## TiPtSi [F-43m], -0.5% uniaxial strain along [001]
B3LYP results
calculated smallest direct gap: 2.981 eV

## SrI2 [Pnma], +0.75% strain applied along the [100] axis
HSE06@PBE results
calculated smallest direct gap: 4.702 eV

## chalcopyrite MgSiN2 [I-42d], -2.25% strain applied along the [110] axis
PW91 results
calculated smallest direct gap: 3.777 eV
experiment: MgSiN2 (Pna21): smallest direct gap = 6.35 eV (film, optical transmittance)

## GaTe, sheet
PBE0@PBE results
calculated smallest direct gap: 3.394 eV

## cubic CdS [F-43m], -0.5% biaxial strain parallel to (001)
PBEsol results
calculated smallest direct gap: 0.892 eV
experiment: unstrained CdS (zincblende, F-43m): band gap = 2.4 eV (300 K, direct)

## GaAl7As8 [P-4m2], +3% biaxial strain in the (001) plane, other dimensions held
HSE06 results
calculated smallest direct gap: 1.992 eV

## ordered In0.5Ga0.5AlSe3 [R3], [0001]–[1-100] shear strain: +2.25%
HSE06@PBE results
calculated smallest direct gap: 1.118 eV

## Cu2H2OS [Pm]
HSEsol results
calculated smallest direct gap: 1.325 eV

## YLuAl2O6 [R3], fixed LuBiAl2O6 cell
HSE06@PBE results
calculated smallest direct gap: 6.740 eV

## brookite TiO2 [Pbca]
HSEsol results
calculated smallest direct gap: 3.807 eV
experiment: band gap = 3.2 eV (brookite, approximate)

## ordered SiAs0.5P0.5, two-dimensional (2D) nanosheet, ε_biax = +1% in plane
AM05 results
calculated smallest direct gap: 1.738 eV

## FeAsS [P21/c], -2.25% biaxial strain in the (001) plane, other dimensions held
HSE06 results
remark: doubtful: the k-points may have missed a band edge, or a crossing of bands
calculated smallest direct gap: 1.851 eV
experiment: unstrained FeAsS (P21/c): band gap = 0.78 eV